* rhombohedral NaLiTa2O6 [R3]: MACE-MPA-0 (machine-learned potential) volume 11.7 Å³ per atom
* trigonal InBP2 [P3m1], +2% uniaxial strain parallel to [0001]: MACE-MPA-0 (machine-learned potential) volume 18.2 Å³ per atom
* orthorhombic PbZrO3 [Cmcm]: DFT (PBEsol) volume 14.0 Å³ per atom; vs measured: PbZrO3 (Pbam): volume 14.27 Å³/atom (100 K, diffraction)
* cubic Be2Ta [Fd-3m], under an applied pressure of 6 GPa: PET-OMAD-S (machine-learned potential) volume 10.9 Å³ per atom
* tetragonal Ga2AlNAs2 [I-4m2]: PET-MAD-S 1.6 (machine-learned potential) volume 18.5 Å³ per atom
* hexagonal SnSiGe2 [P63mc], (0001) biaxial strain, ε = +0.8%: MACE-MPA-0 (machine-learned potential) volume 25.9 Å³ per atom
* tetragonal Nb6RhPt [P4/mmm]: r2SCAN meta-GGA volume 17.2 Å³ per atom
* tetragonal Ba3In2O6 [I4/mmm], (100) biaxial strain, ε = -0.8%: DFT (PBEsol) volume 17.2 Å³ per atom; vs measured: unstrained Ba3In2O6 (I4/mmm): volume 17.33 Å³/atom (diffraction)
* InAl2N3 [Cc], +1.5% biaxial strain in the (010) plane: DFT (PBEsol) volume 12.2 Å³ per atom
* orthorhombic Li2SiO3 [Cmc21], (001) biaxial strain, ε = -3.6%: DFT (PBEsol) volume 9.3 Å³ per atom; vs measured: unstrained Li2SiO3 (Cmc21): volume 9.84 Å³/atom (diffraction)
* orthorhombic Ba3ZrTi2O9 [Pmm2], -1% uniaxial strain parallel to [001]: rigid-ion Morse (force field) (remark: doubtful) volume 13.5 Å³ per atom
* 4H-SiC [P63mc], starting from the P63mc structure: r2SCAN meta-GGA volume 10.3 Å³ per atom; vs measured: SiC (24-layer polytype, R3m): volume 10.37 Å³/atom (diffraction)
* cubic Ag3As [Pm-3m]: SCAN volume 17.2 Å³ per atom
* spinel Y2CdS4 [Fd-3m], -1.5% biaxial strain in the (001) plane: r2SCAN meta-GGA volume 25.1 Å³ per atom
* zinc-blende InAs, +2% uniaxial strain parallel to [111]: DFT-LDA volume 27.6 Å³ per atom; vs measured: unstrained InAs (F-43m): volume 27.79 Å³/atom (diffraction)
* CdHgSe2 [P-4m2], at 2 GPa: Stillinger-Weber (force field) volume 26.9 Å³ per atom